Computed values

Formula, Symmetry, System, Functional, Remark, Result, experimental value
AgCoAl, #107, -, DFT (PBEsol), -, unit-cell edge length a 2.884 Å; unit-cell parameter c 9.664 Å; crystal density 8.007 g/cm3; mean nearest-neighbour distance 2.487 Å; shortest interatomic distance d_min 2.378 Å, -
Cu5Al3, #12, "Zn(Cu) center (next to 2 Al and 10 Cu), sublattice concentration 1/15", DFT (PBEsol), doubtful, unit-cell edge length a 10.85 Å; unit-cell edge length b 2.793 Å; unit-cell parameter c 8.688 Å, -
MgSnAs2, R3m, -, DFT (PBE), -, unit-cell edge length a 4.336 Å; unit-cell parameter c 21.05 Å; crystal density 4.255 g/cm3; mean nearest-neighbour distance 2.612 Å; shortest interatomic distance d_min 2.564 Å, -
B3BiAsSb, P3m1, -, DFT (PBEsol), -, unit-cell edge length a 3.654 Å; unit-cell parameter c 8.941 Å, -
Nb4CP3, #156, -, r2SCAN meta-GGA, -, unit-cell edge length a 3.323 Å; unit-cell parameter c 24.94 Å, -
Mg2ZnSi2GeP6, #8, "S(P) center (next to 1 Ge, 2 Mg and 1 Zn), 16.7% S doping", DFT (PBEsol), -, unit-cell edge length a 6.663 Å; unit-cell edge length b 11.70 Å; unit-cell parameter c 6.400 Å; mean distance between the dopant and its 4 nearest neighbours 2.380 Å; per-atom volume change ΔV/V0 0.128 %, -
WMo3N4, P-6m2, "Cl substituting for N (next to 6 Mo), 1 in 16", DFT-LDA, -, unit-cell edge length a 2.850 Å; unit-cell parameter c 11.41 Å; mean distance between the dopant and its 6 nearest neighbours 2.306 Å; per-atom volume change ΔV/V0 2.867 %, -
Nb2CN, #156, -, DFT (PBE), -, unit-cell edge length a 3.302 Å; unit-cell parameter c 5.806 Å; crystal density 6.418 g/cm3; mean nearest-neighbour distance 2.033 Å; shortest interatomic distance d_min 2.033 Å, -
Sc6CdIn, P-6m2, "Ta substituting for Sc (site 2 of 2), 1 in 18", DFT (PBEsol), -, unit-cell edge length a 6.311 Å; unit-cell parameter c 5.089 Å; mean distance between the dopant and its 12 nearest neighbours 3.080 Å; per-atom volume change ΔV/V0 -1.494 %, -
In2Ga2P3Sb, Amm2, "Si substituting for P (site 1 of 2), 8.33% Si", DFT (PBEsol), -, unit-cell edge length a 4.116 Å; unit-cell edge length b 8.120 Å; unit-cell parameter c 11.86 Å; mean distance between the dopant and its 4 nearest neighbours 2.506 Å; per-atom volume change ΔV/V0 0.093 %, -
H4MnO2Cl2, C2/m, -, r2SCAN meta-GGA, not the ground state, unit-cell edge length a 7.343 Å; unit-cell edge length b 8.654 Å; unit-cell parameter c 3.684 Å; crystal density 2.324 g/cm3; mean nearest-neighbour distance 1.378 Å; lattice angle β of the conventional cell 98.85 degrees, "a = 7.406, b = 8.803, c = 3.688 Å (298 K, X-ray powder diffraction, on the paper's own axes), density = 2.272 g/cm³ (pycnometry)"
TaW2C3, #187, -, r2SCAN meta-GGA, -, unit-cell edge length a 2.955 Å; unit-cell parameter c 8.564 Å, -
InAlAsSb, #6, "Sn(Al) center (next to 3 As and 1 Sb), sublattice concentration 1/8", r2SCAN meta-GGA, -, unit-cell edge length a 7.590 Å; unit-cell edge length b 4.367 Å; unit-cell parameter c 7.527 Å; mean distance between the dopant and its 4 nearest neighbours 2.792 Å; per-atom volume change ΔV/V0 2.157 %, -
Mg3SSe2, #44, "Al(Mg) center (next to 1 S and 3 Se), sublattice concentration 1/15", DFT (PBEsol), -, unit-cell edge length a 4.117 Å; unit-cell edge length b 12.35 Å; unit-cell parameter c 5.815 Å; mean distance between the dopant and its 4 nearest neighbours 2.389 Å; per-atom volume change ΔV/V0 -0.965 %, -
demicheleite-(Br) (BiSBr), #62, -, r2SCAN+D3(BJ), -, unit-cell edge length a 8.234 Å; unit-cell edge length b 4.060 Å; unit-cell parameter c 9.856 Å, "a = 8.02, b = 4.01, c = 9.7 Å (diffraction, on the paper's own axes)"
HfZrN2, P4/mmm, "O substituting for N (next to 2 Hf and 4 Zr), under +1% of biaxial strain in the (001) plane, 1 in 16", DFT (PBEsol), -, unit-cell edge length a 3.232 Å; unit-cell parameter c 4.514 Å; mean distance between the dopant and its 6 nearest neighbours 2.366 Å; per-atom volume change ΔV/V0 0.154 %, -